Within RPBE, Ag2NiPd (space group Pmmm) ((010)-plane biaxial strain: -0.8%) is found to have a maximum spin magnetic moment on a single atom of 0.461 μ_B, an energy difference ΔE with respect to the unstrained lattice of 0.678 meV atom⁻¹ and an average of the two in-plane principal stresses (tension taken as positive) of -0.848 GPa.
Within revPBE+D3(BJ), Na3K2F5 (space group R-3m) is found to have a mean atomic volume of 15.3 Å³/atom.
Within GGA-PBE, Li2O6PTa (space group R3) is found to have a formation energy of -2.32 eV per atom.
Within GGA-PBE, CrGeMn (space group Ima2) is found to have a formation energy of 0.02 eV per atom.
CdPb4Se3Te2 (space group Cm) was studied in PET-OMAD-S (machine-learned potential), where its mean atomic volume equals 29.0 Å³/atom.
Within GGA-PBEsol, vacancy-ordered double perovskite Cl6Cs2W is found to have a mean atomic volume of 29.0 Å³/atom. As measured, Cl6Cs2W (Fm-3m) has a volume of 29.87 Å³/atom (293 K, diffraction).
AlB3N4 (space group Pmm2) (pressurized to 1.5 GPa) was studied in PBE+D3(BJ), where its lowest Γ-point phonon frequency excluding acoustic modes (imaginary reported as negative) equals -227.4 cm-1.
Ba2FeNbO6 (space group P4/mmm) ((001)-plane biaxial strain: +1.5%) was studied in GGA-PBE, where its lattice constant a equals 4.100 Å, its c-axis length equals 8.335 Å, its ρ_calc equals 6.155 g/cc, its mean nearest-neighbor separation equals 2.175 Å, its smallest first-neighbour distance of niobium equals 1.961 Å and its distance from Nb to its farthest first-shell neighbor equals 2.050 Å.
Within GGA-PBEsol, BLaPt3 (space group P6/mmm) is found to have a ρ_calc of 14.85 g/cc, a mean nearest-neighbor separation of 2.413 Å, a lattice constant a of 5.465 Å, a c-axis length of 6.353 Å and a mean distance between the La site and its first-shell neighbors of 3.162 Å.
AlB5N3P3 (space group Amm2) (pressurized to 1.5 GPa) was studied in PBE+D3(BJ), where its mean atomic volume equals 11.4 Å³/atom.
BiNaTe2 (space group R-3m) was studied in r²SCAN, where its ρ_calc equals 6.136 g/cc, its mean nearest-neighbor separation equals 3.182 Å, its lattice constant a equals 4.482 Å, its c-axis length equals 22.74 Å and its shortest Bi nearest-neighbor distance equals 3.156 Å.
Within HSE, WZ AsGa is found to have a calculated Eg (direct) of 1.451 eV. When AsGa (F-43m) is measured, the band gap is 1.43 eV (bulk).